Computed values

When ZrSnTe (P4/nmm) is calculated with MACE-MPA-0 (machine-learned potential), the volume per atom is 24 A^3/atom.
We ran PET-OMAD-S+D3(BJ) (machine-learned potential) on c-BN and found that its volume per atom is 6 A^3/atom. Measurements on it find a volume of 5.91 Å³/atom (diffraction).
We ran GGA-PBEsol on 2H-Ag and found that its volume per atom is 17 A^3/atom. Measurements on it find a volume of 17.81 Å³/atom (diffraction).
When Ru2Cu3Al5 (C2/m) is calculated with GGA-PBEsol, the volume per atom is 13 A^3/atom.
We ran GGA-PBE on Pd4S (P-421c) and found that its volume per atom is 15 A^3/atom.
We ran GGA-PBE on monoclinic Ga2S3 (Cc) and found that its volume per atom is 23 A^3/atom. Experiment gives Ga2S3 (Cc) a volume of 21.34 Å³/atom (294 K, diffraction).
We ran PET-OMAD-S (machine-learned potential) on RbW2O6 (Fd-3m) and found that its volume per atom is 15 A^3/atom.
We ran SevenNet-0 (machine-learned potential) on MoV3O8 (Cm) and found that its volume per atom is 13 A^3/atom.
We ran PET-MAD-S 1.6+D3(BJ) (machine-learned potential) on NaLiAg2In4S8 (C2) and found that its volume per atom is 24 A^3/atom.
When HfZrTi2Ge4Si4 (C222) is calculated with revTPSS, the volume per atom is 16 A^3/atom.
When WAs2 (C2/m) is calculated with MACE-MPA-0 (machine-learned potential), the volume per atom is 17 A^3/atom.
When CuIr3 (Pm-3m) is calculated with LDA, the volume per atom is 13 A^3/atom.
We ran LDA on Na2SO4-V and found that its volume per atom is 12 A^3/atom. Experiment gives Na2SO4 (Fddd) a volume of 12.67 Å³/atom (diffraction).
When ilmenite-type CoTiO3 is calculated with GGA-PBEsol, the volume per atom is 10 A^3/atom. Measurements on it find a volume of 10.27 Å³/atom (diffraction).
We ran GGA-PBEsol on FePtSi2 (P21) and found that its volume per atom is 12 A^3/atom.
We ran r2SCAN+D3(BJ) on HfPt3S3Se5 (Pm) and found that its volume per atom is 22 A^3/atom.
We ran SevenNet-0 (machine-learned potential) on FeCo2 (P-6m2) and found that its volume per atom is 11 A^3/atom.
We ran GGA-PBEsol on Zn4Sn2SiGeN8 (P1) and found that its volume per atom is 12 A^3/atom.
We ran SevenNet-l3i5 (machine-learned potential) on HfTiO4 (Pc) and found that its volume per atom is 12 A^3/atom.
When vacancy-ordered double perovskite Rb2HfCl6 is calculated with GGA-PBE, the volume per atom is 32 A^3/atom.
When Hf3AlN (Cmcm) is calculated with PET-OMAD-S (machine-learned potential), the volume per atom is 16 A^3/atom.
When Mg3CdO4 (Pm-3m) is calculated with r²SCAN, the volume per atom is 11 A^3/atom.
We ran LDA on In2Ga2PAs2Sb (Pmm2) and found that its volume per atom is 25 A^3/atom.
When Li3Sb (Immm) is calculated with SevenNet-l3i5+D3(BJ) (machine-learned potential), the volume per atom is 16 A^3/atom. As measured, Li3Sb (Fm-3m) has a volume of 17.64 Å³/atom (diffraction).
When Cd2Zn8S8TeSe (Pm) is calculated with PET-MAD-S 1.6 (machine-learned potential), the volume per atom is 22 A^3/atom.
We ran PET-OMAD-S (machine-learned potential) on Ti2Nb2CN3 (I4/mmm) and found that its volume per atom is 10 A^3/atom.
We ran SevenNet-l3i5+D3(BJ) (machine-learned potential) on palmierite-type Ba3Nb2O8 and found that its volume per atom is 18 A^3/atom. As measured, it has a volume of 17.29 Å³/atom (diffraction).
We ran GGA-PBEsol on TiTaRu4Al2 (R-3m) and found that its volume per atom is 14 A^3/atom.
When TiTaRe2 (Fm-3m) is calculated with PET-MAD-S 1.6 (machine-learned potential), the volume per atom is 16 A^3/atom.
When HfO2 (P42/nmc) is calculated with r²SCAN, the volume per atom is 11 A^3/atom. When HfO2 (P21/c) is measured, the volume is 11.53 Å³/atom (diffraction).
We ran LDA on HfSSe (P3m1) and found that its volume per atom is 22 A^3/atom.
We ran GGA-PBE on rock-salt ZrN and found that its volume per atom is 12 A^3/atom. In experiments on it, the volume is 11.99 Å³/atom (diffraction).